Q: What does HSE give for YVO$_4$ (yttrium vanadium oxide) [I4$_1$/amd]?
A: The atomic volume is 13.3 Å³ per atom.
When it is measured, the volume is 13.28 Å³/atom (diffraction).

Q: What does HSE give for YGeS (101) [P4/nmm] (d$_{slab}$ = 17.2 Å) (remark: doubtful: it includes the strain energy of another functional's geometry)?
A: The surface energy σ is 0.79 J m-2.

Q: What does r2SCAN+rVV10 give for the (110) surface plane of V-W-Fe compound V$_2$WFe [Fm$\bar{3}$m] (d$_{slab}$ = 8.3 Å) (remark: doubtful: a missing or small moment may come from starting with too little spin, or none)?
A: The electron work function is 4.88 eV.

Task: estimate the r2SCANh result for Y$_3$Sc$_2$AlPN$_5$ [P1] (widely separated impurity pair) (remark: doubtful: it includes the strain energy of another functional's geometry).
Answer: defect–defect interaction energy (negative if attractive) 0.364 eV

Q: What does PET-OMAD-S (machine-learned potential) give for a neutral As vacancy (site 2 of 2) in Ti2As [P31m] (54-atom cell, As-rich)?
A: The formation enthalpy is 3.74 eV.

Task: estimate the GGA-PBEsol result for CaZrP$_2$ (calcium zirconium phosphide) [R3m].
Answer: E$_{form}$ -1.24 eV/atom

Q: What does HSE give for the (100) surface plane of Pd$_4$BiAs$_3$ (palladium bismuth arsenide) [Imm2] (d$_{slab}$ = 9.7 Å)?
A: The electron work function is 4.74 eV.

Task: estimate the r²SCAN result for CeCoIrB$_2$C [F222].
Answer: crystal density 9.954 g/cm^3, mean NN distance 1.910 Å, average bond length from Ir to its 4 closest atoms 2.134 Å and average bond length from Co to its 4 closest atoms 2.134 Å

Task: estimate the GGA-PBEsol result for arsenic on the silicon site (As$_\text{Si}$) (4-fold site) in Ca$_2$Ir$_4$ZnSi$_3$ (calcium iridium zinc silicide) [P$\bar{4}$m2] (1/9 substitution).
Answer: density of states within about 0.4 eV of the Fermi energy 0.368 states/eV per atom

Task: estimate the GGA-PBEsol result for a neutral missing cadmium atom (V$_\text{Cd}$) (site 4 of 6) in Cd$_3$SeTe$_2$ [Cm] (calculated in a cell of 36 atoms).
Answer: theoretical widest gap in the density of states around E$_F$ 0.627 eV and theoretical gap between the highest occupied and lowest unoccupied levels 0.000 eV

Task: estimate the PET-OMat-S (machine-learned potential) result for the Ag-Au-Sn compound Ag$_3$AuSn [Cm].
Answer: B$_0$ 82 GPa

Task: estimate the SevenNet-0 (machine-learned potential) result for ordered BaCaCdAs$_{0.5}$P$_{0.5}$Bi [Cm].
Answer: E$_{form}$ -0.87 eV/atom

Q: What does PBEsol+DMFT give for tantalum on the vanadium site (Ta$_\text{V}$) in CdI2-type VTe$_2$ (1/9 substitution)?
A: The largest long-lived d-shell local moment in the paramagnetic state is 1.295 μB and the largest instantaneous d-electron local moment is 2.236 μB.

Q: What does PET-OMat-S+D3(BJ) (machine-learned potential) give for Sr$_4$Zn$_2$As$_2$BiSb [Cm]?
A: The E$_{form}$ is -0.85 eV/atom.

Task: estimate the GGA-PBEsol result for Ra$_2$BiSb$_3$O$_{12}$ [C2].
Answer: E$_{form}$ -1.84 eV/atom

Q: What does HSE give for the (100) surface plane of Co-Pt compound Co$_2$Pt [Pnma] (d$_{slab}$ = 7.7 Å)?
A: The theoretical band gap E$_g$ is 0.00 eV.

Task: estimate the r²SCAN result for a neutral native magnesium interstitial (Mg$_\text{i}$) in Mg-Ag-Zn compound MgAg$_5$Zn [P4/mmm] (28-atom simulation cell, with respect to the elemental phases).
Answer: formation enthalpy -0.70 eV

Q: What does r²SCAN give for the (10-11) surface of CaSn2Bi2 [R-3m] (11.6 Å film)?
A: The surface energy σ is 0.73 J m-2.

Task: estimate the r²SCAN result for BaTa$_2$O$_6$ (barium tantalum oxide) [C2/m].
Answer: theoretical smallest valence-to-conduction band gap at the same k-point 4.630 eV
Measurements on BaTa2O6 (tetragonal, P4/mbm) find a band gap of 3.8 eV.

Task: estimate the AK13 result for ordered Mg$_{0.5}$Hg$_{0.25}$Zn$_{0.25}$S [P3m1].
Answer: theoretical widest gap in the density of states around E$_F$ 2.368 eV and theoretical gap between the highest occupied and lowest unoccupied levels 2.368 eV

Q: What does r²SCAN give for WMo8 [I4/mmm]?
A: The unit-cell edge length a is 9.458 Å and the unit-cell edge length c is 3.154 Å.

Q: What does r2SCAN+rVV10 give for the (10$\bar{1}$0) surface plane of Mg-Ni-In compound Mg$_2$Ni$_3$In [P6$_3$/mmc] (d$_{slab}$ = 8.8 Å)?
A: The density of states within about 0.2 eV of the Fermi energy is 0.610 states/eV per atom.

Q: What does r²SCAN give for ordered In$_{0.25}$Al$_{0.125}$Ga$_{0.625}$As$_{0.75}$Sb$_{0.25}$ [Pm] (closely spaced dopants)?
A: The defect–defect interaction energy (negative if attractive) is -0.006 eV.

Task: estimate the LDA result for antimony on the sulfur site (Sb$_\text{S}$) (site 5 of 6) in anorpiment (As$_2$S$_3$) (1/24 substitution).
Answer: total spin magnetic moment of the cell 1 μB and largest atomic spin magnetic moment 0.278 μB